r2SCAN+D3(BJ) predicts that hcp Mg [P6_3/mmc, #194] has a volume of 22 Å³ per atom. Experiment gives Mg (P63/mmc) a volume of 23.24 Å³/atom (diffraction).

r²SCAN gives TaW [Cmmm] a volume of 17 Å³ per atom.